compound, space group, case, functional, remark, result, lab value
LaInAlGe2 (lanthanum indium aluminum germanide), "P3m1, #156", -, PBEsol, -, formation enthalpy -0.41 eV/atom, -
Ca3Zn3BiSb2H3, "R3, #146", -, MS0, -, atomic volume 20.0 A^3/atom, -
chalcopyrite CdSiAs2, I-42d, +1% biaxial strain in the (100) plane, PET-MAD-S 1.6 (machine-learned potential), without LO-TO splitting, highest optical phonon frequency at Γ 377 cm^-1, -
ordered AlSb0.5As0.5, "P4/mmm, #123", -, HSE06, -, atomic volume 20.8 A^3/atom, -
NaSbSe2, "R-3m, #166", -, r2SCAN, -, frequency of the lowest Γ-point optical mode (negative values denote imaginary frequencies) 48.07 cm^-1, -
NiCu7 intermetallic, "Fm-3m, #225", -, PET-OMat-S (machine-learned potential), -, Voigt–Reuss–Hill shear modulus 55.61 GPa; Young's modulus (Voigt–Reuss–Hill average) 148.7 GPa; elastic constant C11 190.4 GPa; elastic constant C12 133.0 GPa; elastic constant C44 86.48 GPa; Poisson's ratio (Voigt–Reuss–Hill average) 0.337, -
MgCN2, "P63/mmc, #194", applied [1-100]–[0001] shear of +2.25%, OFR2, -, strain energy E_s -0.030 meV atom⁻¹; τ 0.034 GPa, -
ordered Rb0.5Na0.5TaO3, "Fm-3m, #225", -, HSE06, -, formation enthalpy -2.70 eV/atom, -
NbS (niobium sulfide), "I41md, #109", -, optB86b-vdW, -, atomic volume 15.7 A^3/atom, NbS (P-6m2): volume = 15.55 Å³/atom (diffraction)
ordered Zr0.5Ti0.5CoCuIn, "P-4m2, #115", "(110) biaxial strain, ε = -0.8%", r2SCAN, -, lattice parameter along the a axis 4.383 Å; lattice constant c 6.197 Å; mass density 8.560 g/cm3; average nearest-neighbor distance ⟨d_NN⟩ 2.656 Å; min. In–1NN distance 2.628 Å; maximum first-shell In–neighbour separation r_max 3.128 Å, -
La10CuAu intermetallic, "I4/mmm, #139", -, PBEsol, -, average DOS within approximately ±0.4 eV of the Fermi level 1.348 states/eV per atom; Voigt–Reuss–Hill shear modulus 19.28 GPa; Young's modulus (Voigt–Reuss–Hill average) 48.08 GPa; highest Γ-point phonon frequency of the simulation cell 115.3 cm^-1; ΔE_mix vs. P4/mmm La5Au and P4/mmm La5Cu 2.644 meV atom⁻¹; Poisson's ratio (Voigt–Reuss–Hill average) 0.247, -
BaCuAl3 intermetallic, "I4mm, #107", -, PBEsol, -, bulk modulus B_0 62 GPa, -
YRhC2 (yttrium rhodium carbide), "Amm2, #38", uniaxially strained by +2% along [010], r2SCAN, -, atomic volume 13.4 A^3/atom, -
Ca2Sn2SiP, "P4mm, #99", -, PBEsol, -, formation enthalpy -0.47 eV/atom, -
YCuSnSe2S, Cc, "+2.4% biaxial strain in the (100) plane, other dimensions held", HLE16, -, calculated VBM–CBM gap 1.95 eV, -
SrRuGe3, I4mm, -, AM05, -, calculated VBM–CBM gap 0.00 eV, -